Computed values

When NbBiO4 (C2/c) ((010) in-plane biaxial strain of -0.75%) is calculated with DFT (PBEsol), the theoretical smallest direct gap is 2.608 eV. In the lab, unstrained NbBiO4 (P-1) shows a band gap of 3.36 eV (powder, diffuse reflectance).

When C6H2F4 (P2_1/c) is calculated with HSE06+D3(BJ), the theoretical smallest direct gap is 5.364 eV.

We ran DFT (r2SCAN) on ordered MgTiIrIn0.5Al0.5 (P-4m2) ((001) in-plane biaxial strain of -1%) and found that its theoretical smallest direct gap is 1.090 eV.

We ran DD-PBE0 on Hf2N2Se (P6_3/mmc) and found that its theoretical smallest direct gap is 2.516 eV.

When Hf2Zr2Se7Te (Pm) is calculated with HSE06+D3(BJ), the theoretical smallest direct gap is 0.455 eV.

We ran HSE06+D3(BJ) on C16H22O8 (P-1) (remark: doubtful: the cell isn't fully relaxed) and found that its theoretical smallest direct gap is 3.993 eV and its hole mass (harmonic mean over directions) is 3.890 m_e.

We ran GW (G0W0 from LDA) on villiaumite (NaF) ((001) in-plane biaxial strain of +1.6%) and found that its theoretical smallest direct gap is 10.94 eV. Experiment gives unstrained NaF (Fm-3m) a band gap of 11.5 eV.

We ran LAK on RbNa2AsF6 (Fm-3m) and found that its theoretical smallest direct gap is 3.408 eV.

We ran r2SCAN+SOC on fergusonite LuNbO4 (C2/c) (-1% uniaxial strain along [010]) and found that its theoretical smallest direct gap is 4.151 eV.

We ran vdW-DF2 on ordered SnS0.5Se1.5 (P-1) and found that its theoretical smallest direct gap is 0.509 eV.

When PdNiK4S4 (C2/m) ((001) in-plane biaxial strain of -2.4%) is calculated with DFT (PBEsol), the theoretical smallest direct gap is 1.010 eV.

We ran N12 on C16H8F6O6S2 (P-1) and found that its theoretical smallest direct gap is 2.000 eV.

We ran mBJ on Ag2CdSiS2Se2 (C2) (-0.8% biaxial strain in the (001) plane) and found that its theoretical smallest direct gap is 1.886 eV.

We ran HSE06+D3 on ordered In0.5Ga0.5S0.5Se0.5 (R3m) ((0001) in-plane biaxial strain of -0.8%) and found that its theoretical smallest direct gap is 1.758 eV, its energy relative to the unstrained cell is 1.281 meV/atom and its mean in-plane stress, positive in tension is -0.901 GPa.

We ran DFT (r2SCAN) on Ti3La4O12 (R-3) (-3% (11-20) biaxial strain, out-of-plane dimension fixed) and found that its theoretical smallest direct gap is 3.281 eV. Experiment gives unstrained Ti3La4O12 (R-3) a band gap of 3.95 eV (powder, diffuse reflectance onset).

When BiAs3Se6 (P2_1/m) is calculated with GW (G0W0 from r2SCAN), the theoretical smallest direct gap is 1.193 eV.